Calculated properties

| Formula | Symmetry | experiment | Theory | Calculated electronic band gap [eV] |
|---|---|---|---|---|
| BLiO2 | I-42d | BLiO2 (P21/c): optical gap 7.56 eV (vacuum-UV transmission cutoff) | r2SCAN+rVV10 | 8.08 |
| wurtzite GaN | P63mc | band gap 3.4 eV (bulk) | HSE06 | 3.21 |
| Al2Cu2SeTe3 | C2 | - | HSE06 | 2.05 |
| Rb2Cd(CO3)2 | R-3m | - | an optimally tuned hybrid with spin-orbit coupling | 7.01 |
| Ag6MgSn | P-6m2 | - | r2SCAN+rVV10 | 0.00 |
| Ca2InGe2 | P4/mbm | - | r2SCAN | 0.00 |
| N6Ti3W | Cmc21 | - | TASK | 1.44 |
| pyrochlore Ge2In2O7 | - | Ge2In2O7 (C2/m): band gap 4.43 eV | r2SCANh | 3.03 |
| double perovskite Ba2LuNbO6 | - | - | HSE06 | 4.53 |
| double perovskite AlCa2O6Ta | - | - | DD-r2SCANH with spin-orbit coupling | 6.91 |
| Mo7W5 | P2/m | - | r2SCAN | 0.00 |
| BO6Sc3 | Cm | - | an optimally tuned hybrid | 6.02 |
| CrO6ScTe | P-31c | - | HSE06 | 4.09 |
| As4Ga4HgSe | Imm2 | - | HSE06 | 1.04 |
| B3InO6 | Pca21 | - | HSE06 | 3.93 |
| smithsonite (ZnCO3) | R-3c | - | HSE06 | 5.77 |